Simulation summary

- Pt5Zn [P4/mmm]: PBEsol formation energy -0.2 eV/atom
- FeCu2Al4 [No. 166], R-3m configuration, 50% heteroatomic pairs: vdW-DF-cx (remark: doubtful: the average over energy may be far from the value at the Fermi level itself, and can even change the other way) density of states within about 0.4 eV of the Fermi level 0.415 states/eV per atom
- Co5NiGe4 [Pm]: HSE06 density of states within about 0.2 eV of the Fermi level 0.184 states/eV per atom, spin polarisation near the Fermi level 20.96 %, largest spin moment on one atom 2.057 μB
- Zn4P6N12S [No. 217], under uniaxial strain of -4.5% in the [111] direction: LDA computed smallest direct gap 4.313 eV
- ZrAuIn [No. 216]: r²SCAN lattice constant a 6.470 Å, density 9.884 g/cm³, mean distance to the nearest neighbour 2.802 Å
- CoPt3GeSi3 [Pm], -2.4% biaxial strain in the (010) plane: WC density of states within about 0.2 eV of the Fermi level 0.273 states/eV per atom
- KBaAs [No. 189], at the lattice parameters of KBaSb: PBEsol computed smallest direct gap 0.301 eV
- orthorhombic AgCNS [No. 58], +2% axial strain along [001] at fixed cross-section: evGW0@r2SCAN computed band gap 4.0 eV [experimental value: AgCNS (C2/c): band gap 3.4 eV (powder, nanostructure, diffuse reflectance)]
- Mg2Pt9Ru [No. 123]: HSE06 density of states within about 0.4 eV of the Fermi level 0.621 states/eV per atom, shear modulus (Hill average) 91.60 GPa, Young's modulus (Hill average) 242.8 GPa, elastic constant C11 331.4 GPa, elastic constant C12 185.9 GPa, elastic constant C13 181.2 GPa
- Cd3ZnS3Te [No. 156]: SevenNet-0+D3(BJ) (machine-learned potential) volume 26 Å³/atom
- Hf2SiGe [No. 26]: PET-OMat-S (machine-learned potential) shear modulus (Hill average) 75.64 GPa, Young's modulus (Hill average) 191.9 GPa, Poisson's ratio (Hill average) 0.269, longitudinal speed of sound in a polycrystal 4.736 km/s, transverse speed of sound in a polycrystal 2.663 km/s, elastic Debye temperature 337.8 K
- WMoN2 [No. 187]: PET-OMat-S (machine-learned potential) formation energy -0.3 eV/atom